r2SCAN+D3(BJ)-ATM run on Ca2VN3 (C2/c), +2.25% biaxial strain in the (001) plane finished: calculated bandgap = 2.01 eV
GGA-PBEsol run on InSbTe₂Se, two-dimensional crystal, in the unit cell of BiSbTe₂Se finished: calculated bandgap = 0.34 eV
HSE06 hybrid DFT run on Sb₂S₃ (antimony trisulfide), two-dimensional crystal finished: calculated bandgap = 1.20 eV
PBE+D4 run on tsumoite (bismuth monotelluride), under +4.5% shear between [0001] and [1-100] finished: calculated bandgap = 0.00 eV
r2SCAN meta-GGA run on wurtzite-derived beta-copper gallium oxide finished: calculated bandgap = 0.31 eV; vs measured: optical gap 1.47 eV (at an unstated temperature, by diffuse reflectance, on a powder)
GW (G0W0@PBEsol) run on SiC (P3m1) finished: calculated bandgap = 2.64 eV; vs measured: SiC (hexagonal, P63mc): band gap 2.86 eV (single crystal, 300 K, indirect, optical absorption)
PBE+D3(BJ) run on Ge₃PbC₄ (P3m1) finished: calculated bandgap = 0.00 eV
GGA-PBE run on Cs2AgBiF6 (Fm-3m) finished: calculated bandgap = 2.60 eV
GGA-PBE run on Ba₂NbZrO₆ (P4/mmm), (100) biaxial strain, ε = -4.5% finished: calculated bandgap = 0.00 eV
PBE0 run on Mg₄TiSiO₈ (F-43m) finished: calculated bandgap = 7.26 eV
PW91 run on ordered BiBr₁.₅I₁.₅, two-dimensional crystal, +4.8% in-plane uniaxial strain perpendicular to the shortest lattice vector finished: calculated bandgap = 2.58 eV
HSE03 run on Pb₇S₄Se₃ (R-3m), ε_[11-20] = -3%, uniaxial finished: calculated bandgap = 0.27 eV
DFT-LDA run on YTiZr₂ (P3m1) finished: calculated bandgap = 0.00 eV
AM05 run on ScYO₃ (P3m1) finished: calculated bandgap = 3.59 eV; vs measured: ScYO3 (phase not stated): band gap 5.8 eV (film, co-sputtered on Ge)
HSE06@PBE run on rutile hafnium oxide (P4₂/mnm), at p = 12 GPa finished: calculated bandgap = 5.91 eV; vs measured: HfO2 (phase not stated) at ambient pressure: band gap 5.8 eV
GGA-PBE run on TaW₃Si₈ (I4/mmm), ε_[001] = +3%, uniaxial finished: calculated bandgap = 0.00 eV
rev-vdW-DF2 run on h-boron nitride (P6₃/mmc), under +1.5% shear between [11-20] and [1-100] finished: calculated bandgap = 3.48 eV; vs measured: unstrained BN (hexagonal, P63/mmc): band gap 6.4 eV (approximate)
DFT-LDA run on Chevrel phase LuMo₆S₈, (0001) biaxial strain, ε = +1.2% finished: calculated bandgap = 0.00 eV; vs measured: unstrained LuMo6S8 (PbMo6S8 type, R-3): band gap 0 eV (a metal, no gap)
DFT-LDA run on Zr₁₂MnCoTe₄ (P-62m), +3% biaxial strain parallel to (0001), zero out-of-plane strain finished: calculated bandgap = 0.00 eV
GGA-PBEsol run on wolframite indium tantalate (P2/c) finished: calculated bandgap = 3.60 eV
PBE+D3 run on GaAl₂BAs₄ (Cm), at p = 1 GPa (remark: doubtful: the gap is so narrow that the bands may be crossed or inverted) finished: calculated bandgap = 0.05 eV
GGA-PBEsol run on Au₂SnS₃ (Imm2) finished: calculated bandgap = 0.00 eV
PBE0@PBE run on SnSi₁₁ (Cm), ε_[001] = -2.25%, uniaxial finished: calculated bandgap = 1.49 eV
HSE06 hybrid DFT run on Sr₂GaSbO₆ (Fm-3m) finished: calculated bandgap = 2.81 eV; vs measured: Sr2GaSbO6 (I4/m): band gap 3.52 eV (powder, 295 K, diffuse reflectance)
r2SCAN+D3(BJ) run on ZnSnO₂ (P4/nmm) finished: calculated bandgap = 1.48 eV
GGA-PBEsol run on B₄P₂AsSb (Pmm2), ε_[001] = -1%, uniaxial finished: calculated bandgap = 0.51 eV
rev-vdW-DF2 run on Bi₂S₃ (bismuth sulfide) (R-3m), (0001) biaxial strain, ε = +0.75% finished: calculated bandgap = 0.52 eV; vs measured: unstrained Bi2S3 (orthorhombic, Pnma): band gap 1.3 eV
GGA-PBEsol run on LaAlO₃ (lanthanum aluminate) (P3m1) finished: calculated bandgap = 1.98 eV; vs measured: LaAlO3 (R-3c): band gap 5.6 eV (single crystal, optical measurement)
GGA-PBEsol run on HfTi₂Nb₂N₅ (R-3m), ε_[11-20] = -1.2%, uniaxial finished: calculated bandgap = 0.00 eV
vdW-DF2 run on SiO₂ (silica) (Pna2₁), (001) biaxial strain, ε = +1.5% finished: calculated bandgap = 5.50 eV; vs measured: unstrained SiO2 (amorphous, fused silica): band gap 9.0 eV (298 K)
GW (G0W0@PBE) run on wurtzite aluminum nitride (P6₃mc), ε_[1-100] = -0.5%, uniaxial finished: calculated bandgap = 5.69 eV; vs measured: unstrained AlN (wurtzite, P63mc): band gap 6.1 eV (0 K)
HSE06 hybrid DFT run on ordered In₀.₅Ga₀.₅Te (P-3m1) finished: calculated bandgap = 0.65 eV